Simulation summary

crystal & method & volume [Å³/atom] & expt. \\
\hline
galena (lead sulphide) & optB88-vdW & 27.5 & volume 26.15 Å³/atom (diffraction) \\